Simulation summary

## TaNiB [Cmcm]
HSE06 hybrid DFT results
remark: doubtful: it includes the strain energy of another functional's geometry
formation enthalpy: -0.67 eV atom⁻¹

## strontium cobalt germanide SrCo2Ge2 [I4/mmm]
r2SCAN meta-GGA results
c-axis resistivity–mean free path product: 17.85 10⁻¹⁶ Ω m²

## Ti3GaC [Pm-3m]
rSCAN results
average volume per atom: 14.2 Å3/atom

## Ba1 Cl1 F1 [P4/nmm], same cell size and shape as EuFCl
PET-OMat-S (machine-learned potential) results
remark: without LO-TO splitting
ω_max(Γ): 342 cm⁻¹

## cesium cadmium telluride Cs2CdTe2 [Ibam]
DFT (PBEsol) results
Debye characteristic temperature from elastic data: 102.5 K

## Ti3WRu4 [P4/mmm]
PET-OMat-S (machine-learned potential) results
Voigt–Reuss–Hill shear modulus: 106.3 GPa
VRH-averaged elastic modulus E: 276.1 GPa
c11: 394.5 GPa
c12: 130.8 GPa
c13: 161.6 GPa
c33: 356.1 GPa

## Ni3PdTl8 [Pm-3m]
MS-PBEl results
remark: doubtful
density of states within about 0.4 eV of the Fermi energy: 0.533 states/eV per atom

## tetragonal SrMoO4
r2SCAN meta-GGA results
density: 4.670 g/cm³
average nearest-neighbor distance: 1.912 Å
cell length a: 5.420 Å
lattice constant c: 11.98 Å
average distance d_avg from Sr to the 8 nearest atoms: 2.600 Å
experiment: density 4.662 g/cm³ (298 K), a = 5.394, c = 12.02 Å (tetragonal)

## Ga4 Sb2 Sn1 Te1 [I-42m]
r2SCAN meta-GGA results
cell length a: 6.162 Å
lattice constant c: 12.39 Å
density: 5.429 g/cm³
average nearest-neighbor distance: 2.645 Å
shortest Te nearest-neighbour distance: 2.752 Å
longest Te–X distance (X = first-shell neighbor): 2.752 Å

## chalcopyrite ZnSiN2, +3% biaxial strain in (110), no Poisson relaxation
r²SCAN0 results
computed E_g^dir: 5.527 eV

## Ni-Cu compound NiCu2 [P-3m1], uniaxial strain ∥ [11-20]: +2.25%
vdW-DF2 results
density of states within about 0.2 eV of the Fermi energy: 0.657 states/eV per atom
avg. Fermi velocity v_F: 4.460 10⁵ m/s
E_strain: 2.405 meV per atom
tension-positive uniaxial stress: 1.946 GPa

## titanium niobium aluminum carbide Ti3NbAl2C2 [P3m1]
r2SCAN meta-GGA results
density of states within about 0.2 eV of the Fermi energy: 0.349 states/eV per atom

## CsRbGeCl4 [I4mm], +1% uniaxial strain along [110]
DFT (PBEsol) results
remark: without LO-TO splitting
ω_max(Γ): 202 cm⁻¹

## Ag1 Hg2 In1 Se2 Te2 [Fmm2]
DFT-LDA results
remark: doubtful: it includes the strain energy of another functional's geometry
energy relative to the composition-weighted average of AgHg2InSe4 and AgHg2InTe4 in their I-42m forms: 11.94 meV per atom

## Al2 B3 N5 [R3m], (0001) plane strained biaxially by -1.5%
DD-RSH-CAM results
computed electronic band gap: 4.71 eV

## SrCd2GeSi [Fmm2]
HSE06 hybrid DFT results
density of states within about 0.4 eV of the Fermi energy: 0.250 states/eV per atom
ω_max(Γ) of the simulation cell: 334.9 cm⁻¹

## C54 TiSi2
MACE-MPA-0 (machine-learned potential) results
average volume per atom: 14.0 Å3/atom
experiment: volume 14.14 Å³/atom (diffraction)

## Ce2N2S [P-3m1]
PET-OMat-S (machine-learned potential) results
average volume per atom: 17.9 Å3/atom

## chromium niobium carbide CrNbC2 [Pmm2]
MS-PBEl results
computed electronic band gap: 0.00 eV

## Br1 Cs1 F2 [P6_3/mmc]
DFT-LDA results
average volume per atom: 27.7 Å3/atom

## hafnium tantalum molybdenum carbide Hf2TaMoC4 [I4/mmm]
rMS-RPBEl results
remark: doubtful: it includes the strain energy of another functional's geometry
formation enthalpy: -0.61 eV atom⁻¹

## potassium silver aluminum fluoride KAgAlF6 [C2]
SevenNet-l3i5 (machine-learned potential) results
remark: doubtful
Voigt–Reuss–Hill shear modulus: 12.37 GPa
VRH-averaged elastic modulus E: 32.80 GPa
Poisson's ratio from the Hill-averaged bulk and shear moduli: 0.326
longitudinal sound speed in the polycrystalline material: 3.878 km/s
polycrystalline transverse sound velocity: 1.971 km/s
Debye characteristic temperature from elastic data: 257.3 K

## strontium calcium platinum silicide Sr2CaPt3Si6 [C2/m]
r2SCAN meta-GGA results
average volume per atom: 20.2 Å3/atom

## Al1 As2 In5 Sb4 [P3m1], (0001) plane strained biaxially by +1%
r2SCAN meta-GGA results
cell length a: 4.530 Å
lattice constant c: 21.88 Å
density: 5.288 g/cm³
average nearest-neighbor distance: 2.715 Å
shortest Al nearest-neighbour distance: 2.452 Å
longest Al–X distance (X = first-shell neighbor): 2.688 Å

## Hf2 Se3 Ta1 Te3 [P3m1], (0001) plane strained biaxially by -4.5%
optB88-vdW results
average volume per atom: 25.7 Å3/atom

## molybdenum arsenide Mo3As [Pm-3n]
HISS results
remark: without LO-TO splitting
ω_max(Γ): 297 cm⁻¹

## barium calcium selenide Ba2CaSe3 [P-3m1]
DFT (PBEsol) results
formation enthalpy: -2.02 eV atom⁻¹

## TaAlAg4 [F-43m]
HSE06 hybrid DFT results
min. optical phonon freq. at Γ (imag. as negative): -67.84 cm⁻¹

## gallium indium arsenide GaInAs2 [R-3m]
SOGGA results
formation enthalpy: -0.05 eV atom⁻¹

## Cl1 Na2 O6 Sc1 [R-3]
DD-r²SCANH results
computed electronic band gap: 4.21 eV

## magnesium yttrium telluride MgY2Te4 [R-3m], same cell size and shape as MgBi2Te4
BEEF-vdW results
computed E_g^dir: 2.060 eV

## barium titanium manganese selenide Ba2TiMnSe6 [P-3m1], (0001) plane strained biaxially by +1.5%
r2SCAN meta-GGA results
remark: not the ground state
average volume per atom: 26.7 Å3/atom